Computed values

TiNBr (titanium nitride bromide) (space group R-3m), lattice fixed to that of ZrNBr by MACE-MPA-0+D3(BJ) (machine-learned potential) => Voigt-Reuss-Hill Poisson ratio ν_VRH 0.214
HfZrNiCo (space group F-43m) by DFT-r2SCAN => Voigt-Reuss-Hill Poisson ratio ν_VRH 0.378, polycrystalline P-wave velocity 4.631 km/s, polycrystalline shear wave velocity 2.054 km/s, Debye characteristic temperature from elastic data 275.2 K
antifluorite Mg2Ge (space group Fm-3m) by DFT-r2SCAN => Voigt-Reuss-Hill Poisson ratio ν_VRH 0.158, polycrystalline P-wave velocity 6.272 km/s, polycrystalline shear wave velocity 3.997 km/s, Debye characteristic temperature from elastic data 471.3 K; vs expt.: Debye temperature = 488 K
Y3ZrO (space group Pm-3m) by DFT-r2SCAN => Voigt-Reuss-Hill Poisson ratio ν_VRH 0.325
NbS2 (space group Pa-3) by GFN1-xTB (tight binding) => Voigt-Reuss-Hill Poisson ratio ν_VRH 0.387, polycrystalline P-wave velocity 4.463 km/s, polycrystalline shear wave velocity 1.916 km/s, Debye characteristic temperature from elastic data 250.3 K; vs expt.: NbS2 (phase not stated): Debye temperature = 265 K
RbCl (rubidium chloride) (space group Fm-3m), lattice fixed to that of KCl by DFT-r2SCAN => Voigt-Reuss-Hill Poisson ratio ν_VRH 0.368; vs expt.: unstrained RbCl (Fm-3m): Poisson's ratio = 0.268 (298.15 K)
Mn2Fe3Co2 (space group Cm) by MEAM (force field) => Voigt-Reuss-Hill Poisson ratio ν_VRH 0.379, polycrystalline P-wave velocity 5.162 km/s, polycrystalline shear wave velocity 2.282 km/s, Debye characteristic temperature from elastic data 337.8 K
Nb3W5 (space group Im-3m) by DFT-PBEsol => Voigt-Reuss-Hill Poisson ratio ν_VRH 0.317, polycrystalline P-wave velocity 5.236 km/s, polycrystalline shear wave velocity 2.708 km/s, Debye characteristic temperature from elastic data 356.3 K
W3Pb (space group Pm-3n) by DFT-PBEsol => Voigt-Reuss-Hill Poisson ratio ν_VRH 0.333, polycrystalline P-wave velocity 4.480 km/s, polycrystalline shear wave velocity 2.241 km/s, Debye characteristic temperature from elastic data 290.9 K
V3CuN (space group Pm-3m), on the lattice of Co3CuN by DFT (LDA) => Voigt-Reuss-Hill Poisson ratio ν_VRH 0.339, polycrystalline P-wave velocity 9.291 km/s, polycrystalline shear wave velocity 4.585 km/s, Debye characteristic temperature from elastic data 722.8 K
Mg2SiTe4 (space group I-42m) by WC => Voigt-Reuss-Hill Poisson ratio ν_VRH 0.350, polycrystalline P-wave velocity 3.041 km/s, polycrystalline shear wave velocity 1.462 km/s, Debye characteristic temperature from elastic data 152.5 K
MoCu3Se4 (space group P-43m) by DFT (LDA) => Voigt-Reuss-Hill Poisson ratio ν_VRH 0.299, polycrystalline P-wave velocity 3.273 km/s, polycrystalline shear wave velocity 1.751 km/s, Debye characteristic temperature from elastic data 213.0 K
RuPd3 (space group Pm-3m) by DFT-PBEsol => Voigt-Reuss-Hill Poisson ratio ν_VRH 0.317, polycrystalline P-wave velocity 5.486 km/s, polycrystalline shear wave velocity 2.839 km/s, Debye characteristic temperature from elastic data 390.7 K
ScIr2Al (space group Fm-3m) by DFT-r2SCAN => Voigt-Reuss-Hill Poisson ratio ν_VRH 0.264, polycrystalline P-wave velocity 5.427 km/s, polycrystalline shear wave velocity 3.076 km/s, Debye characteristic temperature from elastic data 413.3 K
WCrPt2 (space group Cmmm) by DFT-r2SCAN (remark: not the ground state) => Voigt-Reuss-Hill Poisson ratio ν_VRH 0.275, polycrystalline P-wave velocity 4.788 km/s, polycrystalline shear wave velocity 2.667 km/s, Debye characteristic temperature from elastic data 358.6 K
cation-ordered rock-salt trilithium niobate by DFT-HSE06 => Voigt-Reuss-Hill Poisson ratio ν_VRH 0.244, polycrystalline P-wave velocity 6.877 km/s, polycrystalline shear wave velocity 4.002 km/s, Debye characteristic temperature from elastic data 630.3 K
MgLa3S (space group Pmmm) by DFT-r2SCAN (remark: doubtful) => Voigt-Reuss-Hill Poisson ratio ν_VRH 0.290, polycrystalline shear wave velocity 1.796 km/s, Debye characteristic temperature from elastic data 185.5 K
Zn3PbTe4 (space group Pm-3m) by DFT-PBEsol => Voigt-Reuss-Hill Poisson ratio ν_VRH 0.297, polycrystalline P-wave velocity 3.514 km/s, polycrystalline shear wave velocity 1.886 km/s, Debye characteristic temperature from elastic data 213.2 K
LaRuZn4 (space group F-43m) by DFT-HSE06 => Voigt-Reuss-Hill Poisson ratio ν_VRH 0.320, polycrystalline P-wave velocity 4.329 km/s, polycrystalline shear wave velocity 2.226 km/s, Debye characteristic temperature from elastic data 288.7 K
La3RuSn (space group Pm-3m) by SOGGA => Voigt-Reuss-Hill Poisson ratio ν_VRH 0.293, polycrystalline P-wave velocity 3.796 km/s, polycrystalline shear wave velocity 2.054 km/s, Debye characteristic temperature from elastic data 218.5 K
Cs2PdH6 (space group Fm-3m) by DFT-PBEsol => Voigt-Reuss-Hill Poisson ratio ν_VRH 0.318, polycrystalline P-wave velocity 2.402 km/s, polycrystalline shear wave velocity 1.240 km/s, Debye characteristic temperature from elastic data 153.7 K
Cs2NaInF6 (space group Fm-3m) by DFT-PBEsol => Voigt-Reuss-Hill Poisson ratio ν_VRH 0.273, polycrystalline P-wave velocity 3.623 km/s, polycrystalline shear wave velocity 2.026 km/s, Debye characteristic temperature from elastic data 258.7 K
SrTlO3 (space group Pm-3m) by DFT-r2SCAN => Voigt-Reuss-Hill Poisson ratio ν_VRH 0.309, polycrystalline P-wave velocity 4.994 km/s, polycrystalline shear wave velocity 2.626 km/s, Debye characteristic temperature from elastic data 353.4 K
SrScNi2Ga2 (space group P-3m1), on the lattice of SrScPt2Ga2 by DFT-HSE06 => Voigt-Reuss-Hill Poisson ratio ν_VRH 0.247, polycrystalline P-wave velocity 4.170 km/s, polycrystalline shear wave velocity 2.416 km/s, Debye characteristic temperature from elastic data 290.4 K